DFT results

At the HSE06 level, MgMn3SSe3 in P3m1 (on the lattice of MgZn3SSe3) shows a total magnetic moment per atom of 1.9 μB per atom.

At the EAM (force field) level, FeNi<sub>5</sub> in P4/mmm shows an arithmetic mean of the Voigt and Reuss shear moduli of 109.4 GPa, a VRH-averaged elastic modulus E of 281.2 GPa, a C11 of 376.0 GPa, a C12 of 79.46 GPa, a C13 of 189.4 GPa and a C33 of 300.8 GPa.

At the SevenNet-0 (machine-learned potential) level, MgPt5Al4 in P4/mmm shows an E<sub>form</sub> of -1.0 eV/atom.

According to TM, ordered Ga<sub>0.2</sub>Al<sub>0.8</sub>P<sub>0.8</sub>As<sub>0.2</sub> in R3m has a harmonic average of the effective mass of holes over crystal directions of 0.360 m_e and a median optical transition energy E<sub>med</sub> of 4.726 eV.

At the LDA level, SnGe3 in P-4m2 shows an electronic DOS in a window of about ±0.2 eV centered on the Fermi energy of 0.054 states/eV per atom.

At the r2SCAN level, AgSn2InTe4 in Imma (Imma order with 62% unlike pairs) shows a computed energy band gap of 0.0 eV.

According to MS2, YbI2 in Pnnm (remark: 4f levels left out) has a median optical transition energy E<sub>med</sub> of 7.191 eV.

At the PBEsol level, Sr<sub>4</sub>N<sub>2</sub>HCl in R-3m (remark: doubtful) shows a harmonic average of the effective mass of holes over crystal directions of 2.801 m_e.

At the r2SCAN+D3(BJ) level, C<sub>6</sub>At<sub>6</sub> in P2<sub>1</sub>/c shows an arithmetic mean of the Voigt and Reuss shear moduli of 10.03 GPa, a VRH-averaged elastic modulus E of 25.49 GPa, a Hill-averaged Poisson ratio of 0.270, a speed of sound (longitudinal, polycrystalline) of 2.154 km/s and a polycrystalline shear wave velocity of 1.208 km/s.

According to r2SCAN, Sc<sub>2</sub>CoAl in P4/mmm (with the lattice vectors of Sc<sub>2</sub>CoIn) has a computed energy band gap of 0.0 eV.

At the RPA@r2SCAN level, CdS in Cmcm shows an E<sub>form</sub> of -0.7 eV/atom. Experimentally, CdS (greenockite, P63mc) has a formation enthalpy of -161.9 kJ/mol (298.15 K).

At the PBEsol level, Mg<sub>3</sub>Y<sub>4</sub>Ag in P4/mmm shows an E<sub>form</sub> of -0.2 eV/atom.

At the HSE06 level, Tl<sub>3</sub>SeO<sub>3</sub>F<sub>3</sub> in R3 (with the lattice vectors of Tl<sub>3</sub>TeO<sub>3</sub>F<sub>3</sub>) shows an optical absorption threshold at 10 per micron of 4.086 eV, an optical reflectance for 589 nm light of 9.160 %, an index of refraction at 589 nm of 1.868, a k (589 nm) of 0.000, an index of refraction at 193 nm of 2.010 and a k (193 nm) of 0.595.

According to PET-MAD-S 1.6 (machine-learned potential), NbV<sub>2</sub>As in Cmcm has a volume per atom of 15 Å3/atom.

According to PBEsol, MnFe5CoNi in Immm (-1.5% biaxial strain in the (001) plane) has a lattice parameter a of 5.467 angstrom, a b of 5.538 angstrom, a c-axis lattice parameter of 5.739 angstrom, a density of 8.636 g/cc, an average distance from each atom to its closest neighbor of 2.417 angstrom and a shortest center-to-vertex distance in the Fe coordination polyhedron of 2.417 angstrom.

At the SG4 level, cubic SrSnO<sub>3</sub> in Pm-3m (+3% (111) biaxial strain) shows a volume per atom of 14 Å3/atom. As measured, unstrained SrSnO3 (Pnma) has a volume of 13.07 Å³/atom (diffraction).

At the SCAN level, Sr4Zr3O10 in I4/mmm shows an electron effective mass m* of 0.53 m_e.

According to PBEsol, TiAu<sub>4</sub>Zn<sub>3</sub> in Cmmm has a density of 13.70 g/cc and an average distance from each atom to its closest neighbor of 2.706 angstrom.

According to r2SCAN, PbCd2ZnSe4 in Cm has an E<sub>form</sub> of -0.7 eV/atom.

At the MACE-MPA-0 (machine-learned potential) level, Sr<sub>2</sub>Os<sub>4</sub>GeP<sub>3</sub> in Amm2 shows an E<sub>form</sub> of -0.6 eV/atom.

At the MACE-MPA-0+D3(BJ) (machine-learned potential) level, ordered W<sub>0.5</sub>Mo<sub>0.5</sub>S<sub>0.5</sub>Se<sub>1.5</sub> in Pm (uniaxial strain ε = -1.6% along [010]) shows a volume per atom of 20 Å3/atom.

At the HISS level, Ni<sub>2</sub>AgCu<sub>5</sub> in Pmm2 shows a volume per atom of 12 Å3/atom.

According to LDA, SeOI<sub>2</sub> in Pmmn has a volume per atom of 27 Å3/atom.

At the SevenNet-l3i5 (machine-learned potential) level, Ni<sub>5</sub>AuIn<sub>2</sub> in I4/mmm shows a volume per atom of 14 Å3/atom.

According to r2SCAN+SOC, Ca<sub>5</sub>Cd<sub>4</sub>Sn in P4/mmm has an electronic DOS in a window of about ±0.2 eV centered on the Fermi energy of 0.565 states/eV per atom.

At the r2SCAN level, ordered Li<sub>0.5</sub>Na<sub>0.5</sub>TaO<sub>3</sub> in Amm2 shows an E<sub>form</sub> of -2.9 eV/atom.

According to r2SCAN, MgTaCu<sub>4</sub> in F-43m (+1.5% biaxial strain in (001), no Poisson relaxation) has an electronic DOS in a window of about ±0.2 eV centered on the Fermi energy of 0.645 states/eV per atom, a strain energy of 5.692 meV per atom and a ⟨σ<sub>∥</sub>⟩ (tension positive) of 4.625 GPa.

At the PBEsol level, VMo2 in P21/m shows an E<sub>form</sub> of -0.1 eV/atom.

At the PBEsol level, SrB<sub>2</sub>S<sub>4</sub> in R-3 (+2% (0001) biaxial strain) shows a computed lowest direct band-gap energy E<sub>dir</sub> of 2.737 eV.

According to PBEsol, In2Ga2ZnCuO8 in Pm (-2% uniaxial strain along [010]) has a volume per atom of 12 Å3/atom.

At the HISS level, MnPt<sub>3</sub>Ni<sub>12</sub> in P4/mmm (remark: doubtful: the run may have ended in a false, metastable or unconverged electronic or spin state) shows an electronic DOS in a window of about ±0.4 eV centered on the Fermi energy of 0.264 states/eV per atom, an electron spin polarization in an energy window around E<sub>F</sub> of -17.66 % and a largest atomic spin magnetic moment of 4.084 μ_B.

At the vdW-DF level, CrBiO<sub>3</sub> in Pm-3m shows a total magnetic moment per atom of 0.0 μB per atom. Experiment gives CrBiO3 (C2/c) a saturation moment per atom of 0.01 μB (in a saturating field, approximate weak net moment of antiferromagnet, below 120 K).